Benchmark for C9H8N2O2S (P21)

Volume. Calculations give 10.03 Å³/atom with r2SCAN+rVV10. In the lab it is 10.69 Å³/atom (160 K, diffraction).